Calculated properties

According to r²SCAN, BiBe<sub>2</sub>F<sub>7</sub> [C2/m] has a volume of 14.9 Å³ per atom. According to r²SCAN, Heusler ScPd2Sn [Fm-3m] has a volume of 17.5 Å³ per atom. In the lab, it shows a volume of 17.19 Å³/atom (diffraction). According to r2SCAN+U, vanadium(IV) oxide [P6<sub>1</sub>22] has a volume of 24.2 Å³ per atom. As measured, VO2 (P21/c) has a volume of 9.79 Å³/atom (diffraction). At the r²SCAN level, RbAg<sub>2</sub>F<sub>6</sub> [Aea2] shows a volume of 15.9 Å³ per atom. According to PBEsol, NaLiTa<sub>2</sub>O<sub>6</sub> [Immm] has a volume of 11.2 Å³ per atom. According to PBE, NaCrVF6 [P42nm] has a volume of 12.7 Å³ per atom. At the r²SCAN level, Sr<sub>2</sub>Cu<sub>2</sub>MnO<sub>2</sub>Se<sub>2</sub> [I4/mmm] shows a volume of 17.1 Å³ per atom. At the r²SCAN level, copper(II) sulphide [R-3m] shows a volume of 18.0 Å³ per atom. Experiment gives CuS (P63/mmc) a volume of 16.82 Å³/atom (55 K, diffraction). At the r2SCAN+U level, Na4NiOF4 [P4/nmm] shows a volume of 11.3 Å³ per atom. According to r2SCAN+rVV10, rutile nickel(IV) oxide (no spin) has a volume of 8.6 Å³ per atom. At the PBE level, caesium iodide [F-43m] shows a volume of 83.6 Å³ per atom. Experiment gives CsI (Pm-3m) a volume of 47.62 Å³/atom (diffraction). According to r2SCANh, rubidium tantalate [R3m] has a volume of 13.2 Å³ per atom. Measurements on RbTaO3 (C2/m) find a volume of 16.53 Å³/atom (diffraction). At the r²SCAN level, TiNb<sub>2</sub>Zn [P4<sub>2</sub>/mmc] shows a volume of 16.7 Å³ per atom. According to r²SCAN, SrPt2As2 [P21/c] has a volume of 20.0 Å³ per atom. At the r²SCAN level, Co<sub>2</sub>IrH<sub>5</sub> [P1] shows a volume of 7.8 Å³ per atom. At the PBE level, TlAuSe [Cmcm] shows a volume of 31.4 Å³ per atom.